When strontium gallium tantalate (I4/m, no. 87) (under biaxial strain of +1% in the (001) plane) is calculated with DFT-PBE, the static dielectric constant κ is 35.4. In experiments on unstrained Sr2GaTaO6 (phase not stated), the static permittivity is 27 (ceramic, microwave frequency). We ran DFT-PBE on ordered Cd0.5Zn0.5S (P-4m2, no. 115) (+1% (110) biaxial strain, out-of-plane dimension fixed) (remark: doubtful) and found that its static dielectric constant κ is 10.3. We ran DFT (LDA) on aluminium antimonide (under biaxial strain of +1.5% in the (001) plane) and found that its static dielectric constant κ is 13.4. When unstrained AlSb (F-43m) is measured, the static permittivity is 12.04. We ran DFT-PBEsol on ordered Ge1.5Si1.5N4 (R3, no. 146) and found that its static dielectric constant κ is 10.6.